First-principles data

Within r2SCAN meta-GGA, monoclinic RbCrSn3O8 (space group Cm) is found to have a net spin moment of 0.23 μ_B/atom.

Heusler MnCo2Si (space group Fm-3m) (at 5 GPa) was studied in WC, where its net spin moment equals 1.25 μ_B/atom. When MnCo2Si (Heusler L2_1, Fm-3m) at ambient pressure is measured, the saturation moment per atom is 1.25 μB (low temperature magnetometry).

orthorhombic FeNiCdZn (space group Pmm2) was studied in DFT (PBE), where its net spin moment equals 0.74 μ_B/atom.

Within DFT (PBEsol), monoclinic CoCrGe2 (space group P21) (uniaxial strain ∥ [001]: -3%) is found to have a net spin moment of 0.22 μ_B/atom.

trigonal CoAg (space group P-3m1) was studied in revPBE, where its net spin moment equals 0.84 μ_B/atom.

Within r2SCAN meta-GGA, hexagonal Co4InTl (space group P-6m2) is found to have a net spin moment of 1.04 μ_B/atom.

orthorhombic NbFe (space group Cmmm) was studied in DFT (PBEsol) (remark: not the ground state), where its net spin moment equals 0.76 μ_B/atom.

Within DFT (PBE), Ni is found to have a net spin moment of 0.62 μ_B/atom. As measured, it has a saturation moment per atom of 0.61 μB (fcc).

Within optB88-vdW, Ni2CoSn (space group Fm-3m) is found to have a net spin moment of 0.40 μ_B/atom.

monoclinic Na4FeO3 (space group Cc) (spin-polarized, FM) was studied in HSE06 hybrid DFT, where its net spin moment equals 0.50 μ_B/atom.

Within LDA (VWN), antiperovskite Fe3RhN (space group Pm-3m) (-1% biaxial strain in the (001) plane) is found to have a net spin moment of 1.59 μ_B/atom. In the lab, unstrained Fe3RhN (Pm-3m) shows a saturation moment per atom of 1.66 μB (powder, saturation magnetisation).

monoclinic CrNbAs2Cl2 (space group P2/m) was studied in r2SCAN meta-GGA, where its net spin moment equals 0.00 μ_B/atom.

trigonal CoPdFe (space group P-3m1) was studied in r2SCAN meta-GGA, where its net spin moment equals 1.69 μ_B/atom.

PbMnSe2 (space group I41/amd) (on the lattice of CaMnSe2) was studied in r2SCAN+rVV10, where its net spin moment equals 0.00 μ_B/atom.

Within DFT (PBEsol), hexagonal RuBC (space group P-6m2) is found to have a net spin moment of 0.25 μ_B/atom.

1T-CrS2 was studied in DFT (PBEsol), where its net spin moment equals 0.69 μ_B/atom.